Computed values

Formula  Space group  System  Method  Mean atomic volume [Å³/atom]  experiment
antiperovskite Co3InN  -  -  r²SCAN  11.2  -
FeVO4  Pnma  -  r2SCAN+U  12.0  FeVO4 (Cmcm): volume 11.86 Å³/atom (diffraction)
Ca3Ni4Ga4  #217  -  GGA-PBE  18.5  -
Ti2Os2Be  #139  -  r2SCAN+rVV10  13.8  -
ScHBrCl  #186  -  r2SCAN+rVV10  18.0  -
CrPtAu  P4mm  -  GGA-PBE  15.6  -
InVF3  #186  -  r2SCAN+U  18.2  -
orthorhombic LiCuVO4  -  -  r2SCAN+U  10.1  volume 10.29 Å³/atom (diffraction)
NaLiTe  #186  -  r2SCAN+rVV10  23.7  NaLiTe (Pnma): volume 25.07 Å³/atom (diffraction)
Rb4Hf5O12  #164  -  HSEsol  14.3  -
Lu2TeO6  #18  -  HSE  13.2  -
BeAl2S4  Fd-3m  -  r2SCAN+rVV10  16.3  -
Li2MnSe2  #166  -  r2SCAN+rVV10  20.9  -
PbCu2O2  #15  -  r2SCAN+rVV10  14.7  volume 15.08 Å³/atom (diffraction)
RuPdP  #216  -  r²SCAN  14.3  -
La2MgCoO6  #14  -  r2SCAN+U  11.5  -
Cs3GdCl6  #14  -  GGA-PBE  40.4  -
LiGaSiS4  I-4  -  HSEsol  20.2  -
MnZn2As2  #25  -  r2SCAN+rVV10  20.0  -
Cu4Zn3  C2/m  -  r²SCAN  12.3  -
NbI3Br2  #2  -  r2SCAN+rVV10  35.5  -
TiIrSi  #62  -  r²SCAN  14.5  -
MoO3  P63  -  r²SCAN  12.2  MoO3 (Pnma): volume 12.69 Å³/atom (diffraction)
KMn2NS  #107  -  r2SCAN+rVV10  17.8  -
Hg3CrS2F6  #164  -  r2SCAN+rVV10  17.8  -
NiFeOF3  #38  -  GGA-PBE  11.4  -
CoThN  #129  -  r²SCAN  16.0  -
Fe2VO5  #15  -  r2SCAN+U  10.3  -
ThCoGa  P-62m  no spin  r²SCAN  18.5  -
MnCrGeO6  #6  -  r2SCAN+U  9.4  -
Mo6Ni6C  Fd-3m  -  r²SCAN  12.2  -
B3O4F  #33  -  r²SCAN  7.8  -